Calculations on Al4Ta3C6 (R-3m, No. 166) with PET-OMAD-S (machine-learned potential) yield a G_H of 137.3 GPa, a Hill-averaged Young's modulus of 341.2 GPa, a C11 of 408.6 GPa, a C12 of 159.9 GPa, a C13 of 113.4 GPa and a C33 of 398.2 GPa. With PBE, we obtain for Sn2Si4CGe5 (P3m1, No. 156) a volume per atom of 22.6 Å3/atom. With rev-vdW-DF2, we obtain for PbSnBr4 (R-3m, No. 166) a volume per atom of 34.7 Å3/atom. Calculations on Sc2GaAlO6 (Cm) (-1% uniaxial strain along [100]) with PBEsol yield a volume per atom of 10.5 Å3/atom. Calculations on TiW3CN3 (P3m1) with LDA yield a density of states within about 0.2 eV of the Fermi energy of 0.458 states/eV per atom. With Tersoff (force field), we obtain for SiGe (Pmc21) a volume per atom of 21.3 Å3/atom. Calculations on Ta2Nb4AsP5 (Cm, No. 8) (+0.5% uniaxial strain along [001]) with PBE yield a d_max from P to its first coordination shell of 2.572 Å and a strain averaged over the two transverse directions of -0.185 %. Calculations on WMo3Se8 (Pmm2) (+1.5% biaxial strain in the (010) plane, other dimensions held) with optB88-vdW yield an effective mass of electrons of 0.80 m_0. With PBE0, we obtain for CdI2-type hafnium diselenide (+3.6% shear strain between [11-20] and [0001]) a calculated minimum direct energy gap of 2.853 eV. In experiments on unstrained HfSe2 (1T, P-3m1), the smallest direct gap is 2.02 eV (reflectivity). With PBE+D3(BJ), we obtain for W3MoSe8 (Pmm2, No. 25) (+1% biaxial strain in the (010) plane) a volume per atom of 20.1 Å3/atom. Calculations on BaTi2SnO6 (P4/mmm, No. 123) with MACE-MPA-0+D3(BJ) (machine-learned potential) yield a C44 of 76.98 GPa, an isotropic Poisson ratio (VRH) of 0.294, a longitudinal wave velocity of the polycrystalline aggregate of 7.071 km/s, a v_t (polycrystal) of 3.817 km/s and a θ_D from the mean sound velocity of 546.3 K. Calculations on a sheet of SnO (-1% uniaxial strain along a shortest lattice vector) with PBEsol yield an ionisation energy of 5.50 eV. With PET-MAD-S 1.6 (machine-learned potential), we obtain for LiNbSe3 (R-3c, No. 167) (at 2 GPa) a volume per atom of 21.9 Å3/atom. With r2SCAN, we obtain for δ-TaN (Fm-3m) a density of states within about 0.2 eV of the Fermi energy of 0.405 states/eV per atom and a mean carrier speed at the Fermi energy of 9.830 10⁵ m/s. Calculations on Na3BiSe3 (P213) with PBE yield a volume per atom of 26.4 Å3/atom. With SevenNet-l3i5 (machine-learned potential), we obtain for NaAg2AsS4 (I-42m, No. 121) a G_H of 8.86 GPa, a Hill-averaged Young's modulus of 24.52 GPa, a C11 of 50.85 GPa, a C12 of 35.21 GPa, a C13 of 32.36 GPa and a C33 of 33.65 GPa. Calculations on bcc Fe (Im-3m) with SevenNet-0 (machine-learned potential) yield a volume per atom of 11.5 Å3/atom. Experimentally, Fe (Im-3m) has a volume of 11.84 Å³/atom (diffraction). Calculations on ReVS4 (P-6m2, No. 187) with WC (remark: doubtful: it includes the strain energy of another functional's geometry) yield a formation energy per atom of -0.84 eV atom⁻¹. With PBEsol, we obtain for MnNiZn2Te4 (Pmm2, No. 25) (-1% biaxial strain in the (001) plane) (remark: doubtful) a largest local spin magnetic moment μ_spin of 3.900 μ_B. Calculations on In3GaTeSe3 (Pm, No. 6) (-2.25% biaxial strain in the (001) plane) with PBEsol+D3 yield a reciprocal of the direction-averaged inverse hole effective mass of 0.223 m_0. With LDA, we obtain for PtNi3Si4 (R3, No. 146) (+2.4% uniaxial strain along [0001]) a density of states within about 0.2 eV of the Fermi energy of 0.384 states/eV per atom. With PET-OMAD-S (machine-learned potential), we obtain for TiWO5 (Pmm2) a volume per atom of 13.0 Å3/atom. With GFN1-xTB (tight binding), we obtain for boron nitride (BN) (P-6m2, No. 187) a volume per atom of 9.3 Å3/atom. Experiment gives BN (F-43m) a volume of 5.91 Å³/atom (diffraction). Calculations on Ba2TiTaO6 (P4/mmm, No. 123) with PBE yield a lowest optical-branch frequency at the BZ center (negative for an imaginary mode) of 97.61 cm^-1.